{"compound": "intermetallic Ir7Sn", "space_group": "Fm-3m", "method": "GGA-PBEsol", "polycrystalline shear wave velocity [km s⁻¹]": 2.967, "Debye temperature from elastic constants [K]": 402.0}
{"compound": "intermetallic Ti5MoRh4", "space_group": "P4/mmm", "method": "HSE", "N(E) within ~0.2 eV of EF [states/eV per atom]": 0.597}
{"compound": "orthorhombic antiperovskite Ca3SiO", "space_group": "Pnma", "system": "at 1.5 GPa", "experiment": "Ca3SiO (Pnma) at ambient pressure: volume = 20.98 Å³/atom (diffraction)", "method": "r²SCAN", "atomic volume [A^3/atom]": 20.4}
{"compound": "intermetallic CaYAu2Sn2", "space_group": "P-3m1", "method": "GGA-PBEsol", "N(E) within ~0.2 eV of EF [states/eV per atom]": 0.486, "G_Hill [GPa]": 31.34, "E_Hill [GPa]": 80.27, "elastic constant C11 [GPa]": 136.5, "elastic constant C12 [GPa]": 48.45, "elastic constant C13 [GPa]": 42.74}
{"compound": "YbScRh2Te2 (ytterbium scandium rhodium telluride)", "space_group": "P-4m2", "system": "+1% biaxial strain in the (001) plane", "method": "HSE", "N(E) within ~0.2 eV of EF [states/eV per atom]": 0.384}
{"compound": "intermetallic Y3Fe3Sn", "space_group": "Cmcm", "method": "GGA-PBEsol", "compression modulus [GPa]": 92}
{"compound": "monoclinic ZrO2", "space_group": "P21/c", "system": "-1.5% uniaxial strain along [001]", "experiment": "unstrained ZrO2 (P21/c): volume = 11.74 Å³/atom (diffraction)", "method": "MACE-MPA-0+D3(BJ) (machine-learned potential)", "atomic volume [A^3/atom]": 12.0}
{"compound": "Sn3Br8 (tin bromide)", "space_group": "P21/c", "method": "CAM-B3LYP", "theoretical energy band gap [eV]": 4.38}
{"compound": "intermetallic Fe3Au8", "space_group": "C2/m", "system": "spins ferromagnetic", "method": "r²SCAN", "unit-cell edge length a [angstrom]": 9.137, "unit-cell parameter b [angstrom]": 3.995, "c-axis lattice parameter [angstrom]": 10.16, "ρ [g/cm³]": 16.12, "average nearest-neighbor distance [angstrom]": 2.777, "∠(a, c) of the conventional cell [degrees]": 104.6}
{"compound": "Cs2PdO2 (cesium palladium oxide)", "space_group": "Immm", "method": "r²SCAN", "ρ [g/cm³]": 6.561, "average nearest-neighbor distance [angstrom]": 2.489, "unit-cell edge length a [angstrom]": 3.328, "unit-cell parameter b [angstrom]": 6.371, "c-axis lattice parameter [angstrom]": 9.652, "average of the 2 shortest interatomic distances from the O site [angstrom]": 2.109}
{"compound": "AuBiTe", "space_group": "C2/c", "system": "+0.8% biaxial strain in the (001) plane", "method": "PBEsol0", "theoretical minimum direct energy gap [eV]": 1.417, "ΔE vs. the undeformed cell [meV atom⁻¹]": 1.027, "⟨σ∥⟩ (tension positive) [GPa]": 0.720}
{"compound": "intermetallic Ca5Pt4", "space_group": "C2/m", "method": "GGA-PBEsol", "formation energy from the elements [eV atom⁻¹]": -0.78}
{"compound": "TiNbSb (titanium niobium antimonide)", "space_group": "I4/mmm", "method": "r²SCAN", "ρ [g/cm³]": 7.443, "average nearest-neighbor distance [angstrom]": 2.809, "unit-cell edge length a [angstrom]": 4.033, "c-axis lattice parameter [angstrom]": 14.40, "shortest distance between niobium and a neighbouring atom [angstrom]": 2.852}
{"compound": "C6H3F5O3Se", "space_group": "P-1", "system": "at 1.5 GPa", "method": "r2SCAN+D3(BJ)", "atomic volume [A^3/atom]": 10.4}
{"compound": "C18H10Cl2O2Se2", "space_group": "P21/c", "method": "rVV10", "G_Hill [GPa]": 7.08, "E_Hill [GPa]": 18.35, "Poisson's ratio (Voigt–Reuss–Hill average)": 0.295}
{"compound": "ZrSnSe2Te2", "space_group": "P-3m1", "system": "+1.5% biaxial strain in the (0001) plane", "method": "rev-vdW-DF2", "atomic volume [A^3/atom]": 29.5}